- BaSnHgO₂Cl₂ [No. 8]: DFT (PBEsol) density 5.946 g/cm³, mean nearest-neighbour (NN) spacing 2.426 Å, length of lattice vector a 11.66 Å, cell length b 3.990 Å, angle β between the conventional lattice vectors a and c 122.7 degrees, mean distance between the barium site and the 3 closest atoms 2.669 Å
- MgGdPtGe₂ [No. 119]: DFT (PBEsol) density 9.366 g/cm³, mean nearest-neighbour (NN) spacing 2.620 Å, length of lattice vector a 4.085 Å, lattice constant c 11.09 Å, mean distance between the gadolinium site and the 16 closest atoms 3.287 Å
- Sr4CdPbP2As2 [Pm]: r2SCAN meta-GGA density 4.826 g/cm³, mean nearest-neighbour (NN) spacing 2.778 Å, length of lattice vector a 7.896 Å, cell length b 4.366 Å, lattice constant c 9.365 Å, angle β between the conventional lattice vectors a and c 110.0 degrees
- TaRu₄Al₃ [No. 123]: r2SCAN meta-GGA density 9.956 g/cm³, mean nearest-neighbour (NN) spacing 2.613 Å, length of lattice vector a 4.286 Å, lattice constant c 6.048 Å, mean distance between the tantalum site and the 8 closest atoms 2.643 Å
- CaMg₂Sb₂ [No. 164]: r2SCAN meta-GGA density 3.867 g/cm³, mean nearest-neighbour (NN) spacing 2.934 Å, length of lattice vector a 4.663 Å, lattice constant c 7.577 Å, mean distance between the antimony site and the 7 closest atoms 3.041 Å; vs experiment: density 3.95 g/cm³ (Al2CaSi2 type, direct density measurement), a = 4.649, c = 7.561 Å (polycrystal, powder X-ray diffraction)
- TiZr₂S₃Se₃ [No. 156]: r²SCAN+D3(BJ) density 4.529 g/cm³, mean nearest-neighbour (NN) spacing 2.559 Å, length of lattice vector a 3.653 Å, lattice constant c 17.87 Å, mean distance between the titanium site and the 6 closest atoms 2.525 Å
- YPd₂Sn [No. 225]: r2SCAN meta-GGA density 9.075 g/cm³, mean nearest-neighbour (NN) spacing 2.923 Å, length of lattice vector a 6.751 Å, mean distance between the palladium site and the 14 closest atoms 3.117 Å; vs experiment: a = 6.719 Å (diffraction)
- Au₂Tl₂I₃Br₅ [No. 1]: r²SCAN+rVV10 density 6.318 g/cm³, mean nearest-neighbour (NN) spacing 2.657 Å, length of lattice vector a 7.850 Å, cell length b 7.910 Å, lattice constant c 8.461 Å, mean shortest distance from Br to any other atom 2.473 Å
- V₃Mo₅ [No. 229]: r2SCAN meta-GGA density 8.925 g/cm³, mean nearest-neighbour (NN) spacing 2.674 Å, length of lattice vector a 6.174 Å, mean distance between the vanadium site and the 8 closest atoms 2.674 Å
- Mo₃GaC₂ [No. 194]: r2SCAN meta-GGA density 8.539 g/cm³, mean nearest-neighbour (NN) spacing 2.223 Å, length of lattice vector a 3.069 Å, lattice constant c 18.20 Å, mean first-shell distance ⟨R⟩ for the Mo site 2.142 Å
- InNH₂ [No. 156]: r²SCAN+D3(BJ) density 4.250 g/cm³, mean nearest-neighbour (NN) spacing 1.386 Å, length of lattice vector a 3.547 Å, lattice constant c 4.693 Å, mean first-shell distance ⟨R⟩ for the In site 1.751 Å
- Cd4STe3 [C2/m]: r2SCAN meta-GGA density 6.831 g/cm³, mean nearest-neighbour (NN) spacing 2.856 Å, length of lattice vector a 14.00 Å, cell length b 4.177 Å, lattice constant c 7.304 Å, angle β between the conventional lattice vectors a and c 100.3 degrees
- Hf₂Mo₂SSe₅Te₂ [No. 6]: r²SCAN+rVV10 density 7.259 g/cm³, mean nearest-neighbour (NN) spacing 2.578 Å, length of lattice vector a 6.139 Å, cell length b 3.477 Å, lattice constant c 13.19 Å, angle β between the conventional lattice vectors a and c 90.27 degrees
- V₄Rh [No. 87]: r2SCAN meta-GGA density 7.732 g/cm³, mean nearest-neighbour (NN) spacing 2.561 Å, length of lattice vector a 6.642 Å, lattice constant c 2.986 Å, mean distance between the vanadium site and the 8 closest atoms 2.569 Å
- Ti3Zr [P-6m2]: DFT (PBEsol) density 5.369 g/cm³, mean nearest-neighbour (NN) spacing 2.856 Å, length of lattice vector a 2.966 Å, lattice constant c 9.534 Å, mean distance between the titanium site and the 12 closest atoms 2.931 Å
- AlB2P3 [P3m1]: HSE06 hybrid DFT density 2.735 g/cm³, mean nearest-neighbour (NN) spacing 2.025 Å, mean separation ⟨d⟩ between phosphorus and its 3 closest neighbors 2.075 Å
- ZrSn3S3Se5 [P3m1]: r²SCAN+rVV10 density 5.202 g/cm³, mean nearest-neighbour (NN) spacing 2.644 Å, length of lattice vector a 3.761 Å, lattice constant c 24.46 Å, mean distance between the zirconium site and the 6 closest atoms 2.635 Å
- MgO [Fm-3m], -2% uniaxial strain along [001]: r2SCAN meta-GGA density 3.665 g/cm³, mean nearest-neighbour (NN) spacing 2.056 Å, shortest O–X distance (X in the first shell) 2.056 Å, d_max from O to its first coordination shell 2.108 Å, mean lateral strain ε_lat 0.489 %; vs experiment: unstrained MgO (magnesia, Fm-3m): density 3.58 g/cm³
- BaMn2Bi2 [P-3m1]: r2SCAN meta-GGA (remark: not the ground state) density 6.685 g/cm³, mean nearest-neighbour (NN) spacing 3.026 Å, length of lattice vector a 4.808 Å, lattice constant c 8.251 Å, mean distance between the barium site and the 6 closest atoms 3.568 Å
- SnHgSe2 [R3m]: DFT (PBEsol) density 8.102 g/cm³, mean nearest-neighbour (NN) spacing 2.874 Å, length of lattice vector a 3.980 Å, lattice constant c 21.39 Å, mean distance between the tin site and the 6 closest atoms 2.862 Å
- AgAlSe₂ [No. 194]: r2SCAN meta-GGA density 5.244 g/cm³, mean nearest-neighbour (NN) spacing 2.492 Å, length of lattice vector a 3.737 Å, lattice constant c 15.33 Å, mean distance between the selenium site and the 4 closest atoms 2.531 Å; vs experiment: AgAlSe2 (chalcopyrite, I-42d): density 5.07 g/cm³ (X-ray)
- Ga2Al2NSb3 [Cm]: r2SCAN meta-GGA density 5.077 g/cm³, mean nearest-neighbour (NN) spacing 2.311 Å, length of lattice vector a 13.37 Å, cell length b 3.995 Å, lattice constant c 7.135 Å, angle β between the conventional lattice vectors a and c 100.6 degrees
- KIrS2 [R-3m]: r2SCAN meta-GGA density 5.126 g/cm³, mean nearest-neighbour (NN) spacing 2.544 Å, length of lattice vector a 3.676 Å, lattice constant c 24.53 Å, mean distance between the potassium site and the 2 closest atoms 2.952 Å
- K₂ScF₅ [No. 123]: r2SCAN meta-GGA density 2.435 g/cm³, mean nearest-neighbour (NN) spacing 2.229 Å, length of lattice vector a 6.085 Å, lattice constant c 4.018 Å, mean distance between the scandium site and the 6 closest atoms 1.993 Å
- Rb2YSbTe4 [P2/m]: r2SCAN meta-GGA density 4.903 g/cm³, mean nearest-neighbour (NN) spacing 3.246 Å, length of lattice vector a 7.878 Å, cell length b 4.520 Å, lattice constant c 8.870 Å, angle β between the conventional lattice vectors a and c 107.0 degrees
- Sn₂GeC₅ [No. 6]: DFT (PBEsol) density 5.220 g/cm³, mean nearest-neighbour (NN) spacing 1.689 Å, length of lattice vector a 5.989 Å, cell length b 2.871 Å, angle β between the conventional lattice vectors a and c 106.4 degrees, mean distance between the carbon site and the 4 closest atoms 1.889 Å
- FrCs₃Br₄ [No. 65]: HSE06 hybrid DFT density 3.873 g/cm³, mean nearest-neighbour (NN) spacing 3.681 Å, length of lattice vector a 10.45 Å, cell length b 14.78 Å, lattice constant c 5.225 Å, mean distance between the cesium site and the 6 closest atoms 3.686 Å
- Cs₂NaZnF₆ [No. 225]: DFT (PBEsol) density 4.753 g/cm³, mean nearest-neighbour (NN) spacing 2.231 Å, length of lattice vector a 8.681 Å, mean distance between the cesium site and the 12 closest atoms 3.076 Å
- Sr₂N₂Cl [No. 15]: DFT (PBEsol) density 4.125 g/cm³, mean nearest-neighbour (NN) spacing 2.065 Å, length of lattice vector a 14.51 Å, cell length b 4.021 Å, lattice constant c 6.748 Å, angle β between the conventional lattice vectors a and c 102.6 degrees
- CoSn4 [Ccce]: DFT (PBEsol) density 8.201 g/cm³, mean nearest-neighbour (NN) spacing 2.655 Å, length of lattice vector a 6.182 Å, cell length b 11.45 Å, lattice constant c 6.110 Å, mean distance between the cobalt site and the 8 closest atoms 2.662 Å
- YCu₃AgZn₂ [No. 42]: r2SCAN meta-GGA density 8.006 g/cm³, mean nearest-neighbour (NN) spacing 2.538 Å, length of lattice vector a 5.024 Å, cell length b 9.393 Å, lattice constant c 9.110 Å, mean separation ⟨d⟩ between copper and its 11 closest neighbors 2.742 Å
- LiZn₂GaMg [No. 119]: r2SCAN meta-GGA density 4.082 g/cm³, mean nearest-neighbour (NN) spacing 2.633 Å, length of lattice vector a 3.967 Å, lattice constant c 11.98 Å, mean distance between the magnesium site and the 8 closest atoms 2.744 Å